| compound | symmetry | case | functional | remark | result | measured |
|---|---|---|---|---|---|---|
| palladium (Pd) | Fm-3m, No. 225 | - | GGA-PBE | - | volume 15.3 Å³ per atom | volume = 14.71 Å³/atom (diffraction) |
| Ge3Si | P63mc | (10-10) surface, 10.2 Å film, hydrogen-capped | PBE+D3(BJ) | - | calculated band gap 0.80 eV | - |
| α-quartz silicon dioxide | - | - | r²SCAN | - | volume 12.7 Å³ per atom | volume = 12.62 Å³/atom (diffraction) |
| HfTi2N3 | P-3m1, No. 164 | (10-10) surface, 10.6 Å film | LDA | - | work function 4.31 eV | - |
| wurtzite AlAs | P63mc | Zn substituting for Al, 5.56% Zn | LDA | - | lattice constant a 3.971 Å; lattice constant c 6.566 Å; mean distance from the doped site to its 4 nearest neighbours 2.417 Å; change in volume per atom -0.286 % | - |
| Co2PtPd | Pmmm | (110) surface, 4.4 Å film | GGA-PBE | - | mean distance to the nearest neighbour 2.521 Å; distance between the film's outermost nuclei 2.294 Å; shortest distance between two atoms 2.460 Å | - |
| ordered W0.5Mo0.5S0.5Se1.5 | Cm, No. 8 | - | r2SCAN+D3(BJ) | - | volume 19.9 Å³ per atom | - |
| Ta2Mo2CN | I-4m2, No. 119 | - | r²SCAN | - | formation energy -0.49 eV per atom | - |
| copper(II) oxide (CuO) | P4_2/mmc, No. 131 | (101) surface, 7.7 Å film | GGA-PBE | - | mean distance to the nearest neighbour 1.882 Å; distance between the film's outermost nuclei 6.183 Å; shortest distance between two atoms 1.843 Å | - |
| B2 IrAl | Pm-3m | Cd substituting for Al, 1 in 16 | GGA-PBEsol | - | substitution energy 2.33 eV | - |
| ordered SrHf0.25Zr0.25Ti0.5O3 | Pmm2, No. 25 | - | r²SCAN | - | formation energy -3.51 eV per atom | - |
| monoclinic zinc tungstate | - | Cu-for-Zn substitution, 1 in 4 | MS2 | doubtful: it includes the strain energy of another functional's geometry | substitution energy 1.89 eV | - |
| HfZrSSe3 | C2/m | - | rev-vdW-DF2 | - | volume 24.3 Å³ per atom | - |
| Sn3H | - | two-dimensional crystal, with Cl for the outermost H | GGA-PBEsol | - | work function 5.86 eV | - |
| LaSnPb2 | P4/mmm, No. 123 | - | MACE-MPA-0 (machine-learned potential) | - | formation energy -0.49 eV per atom | - |
| ordered In0.5AlGa0.5O3 | R3, No. 146 | - | GGA-PBEsol | - | bulk modulus 211 GPa | - |